First-principles data

Task: estimate the SevenNet-l3i5 (machine-learned potential) result for hexagonal close-packed Sr.
Answer: volume 55.0 Å³ per atom
Experimentally, Sr (Fm-3m) has a volume of 56.32 Å³/atom (diffraction).

Task: estimate the MACE-MPA-0+D3(BJ) (machine-learned potential) result for InAl$_2$GaO$_6$ in Cm, monoclinic.
Answer: volume 11.1 Å³ per atom

Q: What does DFT-r2SCAN give for ordered Zn$_{0.25}$Cd$_{0.75}$O in Pm$\bar{3}$m, cubic?
A: The volume is 12.3 Å³ per atom.

Task: estimate the DFT-PBE result for CoCu$_2$ in I4/mmm, tetragonal.
Answer: volume 11.7 Å³ per atom

Q: What does TPSS give for MgZnCd8Se10 in Pm?
A: The volume is 28.7 Å³ per atom.

Task: estimate the DFT-PBE result for LiBaBi in P$\bar{6}$2m, hexagonal.
Answer: volume 34.3 Å³ per atom

Task: estimate the PET-OMat-S (machine-learned potential) result for MgZnSnGeN$_4$ in P1, triclinic.
Answer: volume 13.0 Å³ per atom

Task: estimate the PET-OMAD-S (machine-learned potential) result for In$_5$AlAsNSb$_4$ in Pm, monoclinic.
Answer: volume 28.7 Å³ per atom